Calculated properties

MS2 gives CrB-type yttrium monosilicide (space group Cmcm, no. 63) a unit cell dimension a of 4.283 Å, a unit-cell parameter b of 10.510 Å and a cell length c of 3.815 Å. In the lab, it shows a = 4.26, b = 10.53, c = 3.83 Å (orthorhombic Cmcm, 300 K, powder XRD, on the paper's own axes).
MS2 gives orthorhombic yttrium barium copper oxide (remark: without LO-TO splitting) a highest optical phonon frequency at Γ of 586 cm-1.
vdW-DF-cx predicts that KLuW2O8 (space group C2/c) has a V/N of 13 Å^3/atom. When it is measured, the volume is 12.85 Å³/atom (293 K, diffraction).
r²SCAN0 predicts that rhombohedral LiCa3OsO6 (space group R-3c, no. 167) has a Debye temperature of 516 K.
rVV10 predicts that β-iron monoboride has a μ_spin(Fe) of 1.18 μB. When it is measured, the ordered moment is 1.1 μB (for Fe, 4 K, magnetisation).
HSE06 with spin-orbit coupling predicts that orthorhombic KY(TeO3)2 (space group Pnma, no. 62) (at the r²SCAN equilibrium geometry) has a calculated band gap of 4.2 eV.
r2SCAN meta-GGA gives tetragonal yttrium orthovanadate (space group I4_1/amd, no. 141) (geometry optimized at the r²SCAN+rVV10 level) (remark: of the electrons alone, at long wavelengths) an index of refraction (n) of 1.99 and a birefringence Δn of 0.187. When YVO4 (I41/amd) is measured, the refractive index is 2.1 (tetragonal, single crystal, average index) and the size of the birefringence is 0.23 (tetragonal, single crystal, at 589 nm).
DFT (PBEsol) predicts that ThCr2Si2-type BaPd2As2 (space group I4/mmm) has a unit cell dimension a of 4.447 Å and a cell length c of 10.389 Å. In the lab, BaPd2As2 (I4/mmm) shows a = 4.489, c = 10.322 Å (ThCr2Si2-type tetragonal, single crystal, 300 K, powder X-ray diffraction).
HSE06+D3 predicts that NaCl-type rubidium bromide has a calculated band gap of 5.6 eV. In the lab, it shows a band gap of 7.4 eV (rocksalt).
r²SCAN+rVV10 gives defect stannite HgIn2Te4 a V/N of 35 Å^3/atom. Experiment gives HgIn2Te4 (I-4) a volume of 33.81 Å³/atom (diffraction).
DFT-LDA gives scheelite-type lithium gadolinium fluoride a calculated smallest direct band-gap energy Eg,dir of 4.61 eV.
DFT (PBE) gives α-molybdenum trioxide (space group Pnma, no. 62) (remark: it relaxed far from the starting structure) a V/N of 15 Å^3/atom. As measured, it has a volume of 12.69 Å³/atom (diffraction).